Computed values

BaCo(CO₃)₂ (space group R-3); r2SCAN; E_form: -1.89 eV per atom
Ba2IrH5 (space group Cc); HSE06; calculated lowest direct bandgap: 1.11 eV
CsLi3Zn2Se4 (space group Imm2); HSE06; calculated lowest direct bandgap: 2.87 eV
K₂Mg(SeO₃)₂ (space group R-3m); r2SCAN+rVV10; total magnetic moment per atom: 0.00 Bohr magnetons per atom
NaHg₂TiF₆ (space group C2); r2SCAN+U; calculated VBM–CBM gap: 0.00 eV
sodium trifluorocuprate (space group Pnma); r2SCAN; calculated lowest direct bandgap: 1.45 eV
RbRhOF₄ (space group C2/m); r2SCAN+rVV10; maximum local magnetic moment: 0.51 Bohr magnetons; μ_0M_s: 0.00 T; energy advantage of parallel spin alignment over the best alternative arrangement: -41.2 meV per magnetic atom
KMgBi (space group P4/nmm); HSE06 with spin-orbit coupling; calculated VBM–CBM gap: 0.44 eV [observed: band gap 0.02 eV (single crystal, 5.2 K, scanning tunnelling spectroscopy)]
Sr₂AgAuP₂ (space group Pmma); r2SCAN+rVV10; total magnetic moment per atom: 0.00 Bohr magnetons per atom
HfCr6Be6 (space group Immm), no spin; r2SCAN; average volume per atom: 10.6 Å³ per atom
BaCu₂As₂ (space group I4/mmm); linear response in r2SCAN; EPC constant λ calculated with r2SCAN: 1.10
Pd₂NiSi (space group Pnma); r2SCAN; calculated VBM–CBM gap: 0.00 eV
La₂HfN₂S₂ (space group I4/mmm); PBE; total magnetic moment per atom: 0.00 Bohr magnetons per atom
Pa2IrSb4 (space group P-4m2); PBE; average volume per atom: 25.5 Å³ per atom
ordered MoSe₀.₅S₁.₅ (space group P2₁/m); r2SCAN+rVV10; total magnetic moment per atom: 0.00 Bohr magnetons per atom
LiMn6In2Ga2Sn2 (space group Amm2); r2SCAN; crystal density: 6.81 g cm⁻³; cohesive energy: 3.05 eV per atom; density of states at the Fermi energy: 0.358 per eV per atom
SrMn3O6 (space group R3); r2SCAN; maximum local magnetic moment: 3.84 Bohr magnetons; μ_0M_s: 0.53 T; energy advantage of parallel spin alignment over the best alternative arrangement: -34 meV per magnetic atom
MnSnF₄ (space group I4₁md); PBE+U; energy gain of the most stable altermagnetic configuration over the lowest non-altermagnetic one: 3.2 meV per magnetic atom; average altermagnetic (AM) splitting of opposite-spin bands: 0.056 eV; largest altermagnetic splitting between spin-up and spin-down bands: 0.20 eV
NiInF₆ (space group P312); r2SCAN+U; E_form: -2.30 eV per atom
Rb₃Au₆Hg (space group Cmmm); r2SCAN; average volume per atom: 28.2 Å³ per atom
RbAu3Se2 (space group P-3m1); HSEsol; E_form: -0.46 eV per atom
RbLi₂Sb (space group Fm-3m); r2SCAN; crystal density: 3.61 g cm⁻³; cohesive energy: 2.15 eV per atom
Li₂LuTl (space group Fm-3m); r2SCAN; calculated VBM–CBM gap: 0.00 eV
AlTiSe3 (space group Pnma); r2SCAN; E_form: -1.16 eV per atom